crystal & space group & theory & B_0 [GPa] & experiment \\
\hline
La2W3O12 & C2/c & r²SCAN & 62 & bulk modulus = 63.4 GPa (powder, diamond-anvil-cell XRD to 6 GPa) \\
CHfN2O2Sr2Y2 & I4/mmm & r²SCAN & 132 & - \\
IrSnTa & F-43m & r2SCAN+rVV10 & 203 & - \\
O6OsTi2 & Pbcn & r²SCAN & 238 & - \\
ordered Rb2Li2CuGaSe2.5S1.5 & C2 & r²SCAN & 27 & - \\
Pt2SbSm5 & I4/mcm & r²SCAN & 67 & - \\
CaCr3Na4O12 & Ia-3 & r²SCAN & 48 & - \\
marcasite LiO2 & Pnnm & r2SCAN+rVV10 & 58 & - \\
CuCr2Se4 & Fd-3m & r²SCAN & 80 & bulk modulus = 82 GPa (powder, 300 K, diamond-cell X-ray diffraction in helium) \\
Al2O12PbSb2Sr3 & Pn-3m & r²SCAN & 178 & - \\
GeMnZr & P-62m & r²SCAN & 120 & - \\
Al7C3N3 & P63mc & r²SCAN & 184 & - \\
Ge2MnZr2 & P4/mbm & r²SCAN & 122 & - \\
Al2CuGaNi2 & P-3m1 & r²SCAN & 164 & - \\
sodium yttrium orthosilicate (NaYSiO4) & Pnma & r²SCAN & 104 & - \\
Au4NiPd4Ta & C2/m & r²SCAN & 177 & - \\
Ni3Rh2CdGa4Pb & P4/nmm & r²SCAN & 126 & - \\
CuNa2PtSn2 & P3m1 & r²SCAN & 49 & - \\
Al2Fe2Os2TiW & I-42d & r²SCAN & 258 & - \\
O6TeW & P2_1/c & r2SCAN+U & 87 & - \\
AlAu4Pd5 & Cmmm & PBEsol & 187 & - \\
AlO8TlW2 & P-3m1 & r2SCAN+rVV10 & 51 & - \\
Ta14Te7Se19 & P1 & r²SCAN & 55 & - \\
CaF4K2 & I4/mmm & r²SCAN & 42 & - \\
delta-LiV2O5 & Cmcm & r²SCAN & 78 & - \\
Ga4PaPdSn & P4/mmm & r²SCAN & 103 & - \\
NZn3Zr3 & Fd-3m & r²SCAN & 139 & - \\
Zr8O2N & P-3m1 & r²SCAN & 128 & - \\
Ti2ZnSb3 & P-4m2 & r²SCAN & 94 & - \\
FNa3S & Pm-3m & r²SCAN & 41 & - \\
AsPd3S5 & P2_12_12_1 & r²SCAN & 60 & - \\
K3Po3Si & C2/c & r2SCAN+rVV10 & 14 & - \\